Calculated properties

ZrO2 (Pbca) by HSE06 => theoretical smallest direct gap 5.505 eV [experiment: ZrO2 (monoclinic, P21/c): smallest direct gap 5.3 eV (electron energy loss spectroscopy)]
In4Ga2P5As (Pm), +2% biaxial strain in the (100) plane, other dimensions held by HSE06@PBE => theoretical smallest direct gap 0.778 eV
MgSiO$_{3}$ (#155) by HSE06@PBE => theoretical smallest direct gap 7.289 eV [experiment: MgSiO3 (enstatite, Pbca): band gap 8.8 eV (300 K, normal-incidence specular reflectance)]
V$_{2}$MnCoAs$_{2}$ (#160), (11$\bar{2}$0) biaxial strain, ε$_{∥}$ = -4.5%, ε$_{⊥}$ = 0 by HSEsol => theoretical smallest direct gap 0.970 eV
InGaN2 (P3m1) by PBE0 => theoretical smallest direct gap 1.953 eV [experiment: In0.5Ga0.5N (alloy, wurtzite, P63mc): band gap 1.75 eV (film, 295 K, optical absorption)]
LuBiAl$_{2}$O$_{6}$ (#123) by HSE06@PBE => theoretical smallest direct gap 4.686 eV
rock-salt SrTe (Fm-3m), +0.8% biaxial strain in the (001) plane by GW (G₀W₀@PBE) => theoretical smallest direct gap 3.518 eV [experiment: unstrained SrTe (Fm-3m): smallest direct gap 3.6 eV (optical spectroscopy)]
Zr$_{3}$Si$_{5}$C$_{8}$ (#81), (100) biaxial strain, ε = +1.5% by HSE06@PBE => theoretical smallest direct gap 1.136 eV
Ge4SSe3 (Pm), +1% biaxial strain in the (001) plane by GW (G₀W₀@PBE) => theoretical smallest direct gap 1.405 eV
In$_{2}$BP$_{2}$As (#44) by PBE => theoretical smallest direct gap 0.731 eV
Ba2ScTaO6 (P4/mmm), +1.5% biaxial strain in the (110) plane by PBEsol => theoretical smallest direct gap 1.212 eV [experiment: unstrained Ba2ScTaO6 (Fm-3m): band gap 4.66 eV (powder, diffuse reflectance)]
ScAlN$_{2}$ (#33) by HSE06 => theoretical smallest direct gap 3.852 eV
zinc-blende AlAs, (001) biaxial strain, ε$_{∥}$ = +2.25%, ε$_{⊥}$ = 0 by GW (G₀W₀@PBE) => theoretical smallest direct gap 2.245 eV [experiment: unstrained AlAs (zincblende, F-43m): smallest direct gap 3.14 eV (300 K, transmission)]
Ag2InScO4 (P-3m1), +1% biaxial strain in the (0001) plane by PBEsol => theoretical smallest direct gap 1.541 eV
K$_{6}$Si$_{2}$O$_{7}$ (#14) by HSE03 => theoretical smallest direct gap 4.988 eV
SnSiO4 (P2) by vdW-DF-cx => theoretical smallest direct gap 2.740 eV